DFT results

rutile-type SiO2 by PBE+D3(BJ) → total energy with respect to the Pna21 structure 81.44 meV per atom
NbTaLuLaO8 [#3], biaxially strained by +2% in the (010) plane by PBEsol → directionally averaged hole effective mass (harmonic mean) 1.872 m₀, E(ε) − E(0) 9.092 meV per atom, direction-averaged in-plane stress σ_ip (positive for tension) 5.840 GPa
ZrPbS [P4/nmm], -3% biaxial strain in the (001) plane by PBE (remark: doubtful: it includes the strain energy of another functional's geometry) → E(ε) − E(0) 55.49 meV per atom
NbTaV4Ti2Si8 [#38], ε_[100] = -1.6%, uniaxial by LDA → calculated energy band gap 0.00 eV
C [#166], biaxially strained by +2% in the (0001) plane by rev-vdW-DF2 → unit-cell parameter a 2.518 Å, unit-cell edge length c 20.41 Å, theoretical density 2.137 g cm⁻³, average nearest-neighbor distance ⟨d_NN⟩ 1.454 Å, min. C–1NN distance 1.454 Å, d_max from C to its first coordination shell 1.454 Å [experimental value: unstrained C (graphite, P63/mmc): density = 2.22 g/cm³ (theoretical density)]
GeSSe, 2D sheet, -1% in-plane biaxial strain by PBEsol (remark: doubtful: the k-mesh, or the interpolation on it, may be too coarse) → lowest Γ-point phonon frequency excluding acoustic modes (imaginary reported as negative) 87.95 cm-1
TaNbS5 [Pmm2] by PBEsol (remark: doubtful: it relaxed to a cell whose proportions differ from the given one's by over 8%) → electron effective mass 0.75 m₀
ordered Ge0.25Si0.75 [#8], ε_[100] = -0.75%, uniaxial by PBEsol → d_max from Si to its first coordination shell 2.407 Å, mean transverse normal strain 0.159 %
ordered Sn0.25Ge0.75 [#156], biaxially strained by -0.8% in the (0001) plane by PBEsol+SOC → average volume per atom 25.6 Å^3/atom
D03-ordered AlFe3, at 10 gigapascals by MEAM (force field) → average volume per atom 11.3 Å^3/atom
GeBiSbTe4, 2D sheet by PBE → ionization potential 5.08 eV
L12 Pd3V by MACE-MPA-0 (machine-learned potential) → average volume per atom 15.0 Å^3/atom [experimental value: Pd3V (I4/mmm): volume = 14.34 Å³/atom (diffraction)]
ordered W0.25Mo0.75Se2 [#187], biaxially strained by +1.5% in the (0001) plane by PBE → calculated E_g (direct) 1.153 eV
FeTa4Te4Se4 [#216] by MACE-MPA-0 (machine-learned potential) (remark: not the ground state) → average volume per atom 24.9 Å^3/atom
MnTiO3 [R3c], -0.75% biaxial strain in the (0001) plane by r2SCAN → largest local spin magnetic moment μ_spin 4.343 μB [experimental value: unstrained MnTiO3 (R3c): ordered moment = 3.9 μB (for Mn, at 2 K, by neutron diffraction)]
BiFeAsS [#129] by SevenNet-l3i5 (machine-learned potential) → average volume per atom 18.1 Å^3/atom
W2HfN3 [#164] by PBE → unit-cell parameter a 3.079 Å, unit-cell edge length c 7.844 Å, theoretical density 15.17 g cm⁻³, average nearest-neighbor distance ⟨d_NN⟩ 2.184 Å, min. W–1NN distance 2.160 Å, d_max from W to its first coordination shell 2.261 Å
ZnCuO2 [#156] by PBEsol (remark: doubtful) → theoretical density 5.818 g cm⁻³
Rb3BrI2 [P4/mmm] by LDA (VWN) → calculated E_g (direct) 3.320 eV
Co3Fe3Si2 [#160], biaxially strained by +1% in the (0001) plane by MS2 → density of states within about 0.2 eV of the Fermi energy 0.208 states/eV per atom, degree of spin polarisation around E_F 81.86 %, largest local spin magnetic moment μ_spin 2.858 μB
ordered Na0.5Li2.5Bi [#156] by HSE06 → calculated E_g (direct) 1.067 eV
SnNiSe [#198] by PBE → theoretical density 7.466 g cm⁻³, average nearest-neighbor distance ⟨d_NN⟩ 2.500 Å, unit-cell parameter a 6.110 Å, average Ni-site bond length (6 nearest neighbors) 2.528 Å
AlFeBi2O6 [#146], biaxially strained by +2.4% in the (11-20) plane by AM05 → largest local spin magnetic moment μ_spin 3.929 μB
MoAl3 [I4/mmm] by PBE → average volume per atom 15.2 Å^3/atom [experimental value: MoAl3 (Cm): volume = 15.11 Å³/atom (diffraction)]